Compound & Space group & System & experiment & Functional & Remark & Result \\
\hline
MgZn$_2$Se$_3$ & Pmm2 & - & - & r²SCAN & - & harmonic mean of the directional hole effective masses 0.368 mₑ \\
MgZn$_5$P & P4/mmm & - & - & PET-OMat-S (machine-learned potential) & - & formation energy from the elements -0.01 eV atom⁻¹ \\
BC8 germanium & - & -1% (111) biaxial strain & unstrained Ge (Fd-3m): volume 22.63 Å³/atom (298 K, diffraction) & PET-OMat-S (machine-learned potential) & - & volume per atom 21.5 Å^3/atom \\
AlGaPN & Pm & - & - & MACE-MPA-0 (machine-learned potential) & - & incompressibility 102 GPa \\
MgZn$_2$O$_3$ & P3m1 & under an applied pressure of 6 GPa & - & SevenNet-0 (machine-learned potential) & - & volume per atom 11.8 Å^3/atom \\
Fe2CoPd & Pmmm & - & - & GGA-PBEsol & - & crystallographic density D$_x$ 9.528 g/cc; mean nearest-neighbour (NN) spacing 2.486 Å; a-axis length 2.666 Å; unit cell dimension b 3.395 Å; unit-cell parameter c 5.334 Å; mean distance between the palladium site and the 8 closest atoms 2.600 Å \\
MgHgSe$_2$ & R-3m & - & - & LDA (VWN) & doubtful & DOS near E$_F$ (about ±0.2 eV) 0.230 states/eV per atom \\
GeSi2 & C2/m & +1.5% biaxial strain in the (001) plane & - & PET-MAD-S 1.6 (machine-learned potential) & - & volume per atom 21.4 Å^3/atom \\
La$_3$Y$_3$TaNbO$_{14}$ & P1 & -0.8% (001) biaxial strain & - & GGA-PBEsol & - & a-axis length 6.448 Å; unit cell dimension b 6.468 Å; unit-cell parameter c 7.642 Å; crystallographic density D$_x$ 6.570 g/cc; mean nearest-neighbour (NN) spacing 2.092 Å; distance from oxygen to the closest atom in its first coordination shell 1.966 Å \\
PdSi (palladium monosilicide) & P2$_1$3 & - & PdSi (Pnma): formation enthalpy -0.3 eV/atom & PET-OMat-S (machine-learned potential) & - & formation energy from the elements -0.37 eV atom⁻¹ \\
FeCoS$_2$ & Imm2 & - & - & MACE-MPA-0 (machine-learned potential) & - & lowest zone-centre optic mode frequency (negative when imaginary) -96.62 1/cm \\
InAl & R-3m & under an applied pressure of 8 GPa & - & GGA-PBE & - & DOS near E$_F$ (about ±0.2 eV) 0.400 states/eV per atom; mean Fermi velocity ⟨v$_F$⟩ 14.29 10⁵ m/s \\